Calculated properties

half-Heusler LuPtBi / revPBE+D3 / longitudinal speed of sound 3.50 km/s / transverse speed of sound 1.85 km/s / Debye temperature 214 K; vs measured: Debye temperature 190 K (cubic half-Heusler, calorimetric, specific heat)